Calculated properties

MACE-MPA-0 (machine-learned potential) run on yttrium scandium indium nitride (YSc2In2N5) (space group No. 44), (001) biaxial strain, ε = +2% finished: atomic volume = 13.1 Å³/atom
PBE+D3(BJ) run on rhombohedral Bi2Se3 (space group R-3m) finished: atomic volume = 28.2 Å³/atom; vs measured: volume 28.38 Å³/atom (diffraction)
MACE-MPA-0 (machine-learned potential) run on InGaSb2 (space group P3m1) finished: atomic volume = 32.9 Å³/atom
PET-OMat-S (machine-learned potential) run on ordered CdS0.5Se0.5 (space group No. 115), -1% [100] uniaxial strain finished: atomic volume = 27.9 Å³/atom
CHGNet 0.3.0 (machine-learned potential) run on La-Co-Ni compound La2CoNi (space group No. 160), at a pressure of 2 GPa (remark: doubtful: it relaxed to a cell whose proportions differ from the given one's by over 8%) finished: atomic volume = 24.1 Å³/atom
PBE run on ScSb3Se3Te3 (space group No. 8), at a pressure of 3 GPa finished: atomic volume = 27.9 Å³/atom
PBEsol run on BaHfZn2 (space group P4/mmm), -2% uniaxial strain along [110] finished: atomic volume = 22.3 Å³/atom
PBEsol run on Sr-Hg-Cd-Al compound Sr2Hg4CdAl (space group No. 166) finished: atomic volume = 24.5 Å³/atom
PBEsol run on SiSn (space group F-43m) finished: atomic volume = 26.9 Å³/atom
PBEsol run on Nb2Ti2CN3 (space group No. 47), (100) biaxial strain, ε = +2% finished: atomic volume = 10.4 Å³/atom
PBEsol run on Ni-Au-Bi compound Ni2AuBi (space group No. 225) finished: atomic volume = 15.5 Å³/atom
PBE+U run on manganese zinc chromium oxide (MnZnCr4O8) (space group No. 119) finished: atomic volume = 11.1 Å³/atom
PBE run on Fe-Ni compound Fe3Ni4 (space group No. 12), (100) biaxial strain, ε = -2% finished: atomic volume = 11.1 Å³/atom
SevenNet-0 (machine-learned potential) run on LaBa2PO6 (space group No. 225) finished: atomic volume = 14.4 Å³/atom
PBEsol run on aluminum vanadium arsenide (Al3V2As3) (space group No. 155), ↑↓↑↓ spin stacking of (10-11) planes finished: atomic volume = 15.2 Å³/atom
r2SCAN run on strontium titanium ruthenium oxide (Sr2TiRuO6) (space group No. 123) finished: atomic volume = 12.1 Å³/atom